First-principles data

At the r2SCAN level, Tb5Tl3 (#140) shows a volume of 28.5 Å³ per atom. In the lab, Tb5Tl3 (P63/mcm) shows a volume of 28.78 Å³/atom (diffraction).